Computed values

As measured, undoped LaVO4 (monoclinic monazite, P21/c) has a band gap of 3.5 eV (powder). We ran r2SCAN+rVV10 on arsenic replacing vanadium (As_V) in m-lanthanum vanadate (site fraction 1/4) and found that its computed widest band gap in the vicinity of the Fermi level is 3.983 eV and its computed gap between the highest occupied and lowest unoccupied levels is 3.983 eV. We ran rev-vdW-DF2 on the (001) surface of MoIr2 (space group I41/amd) (11.5 Å film) and found that its work function is 5.32 eV.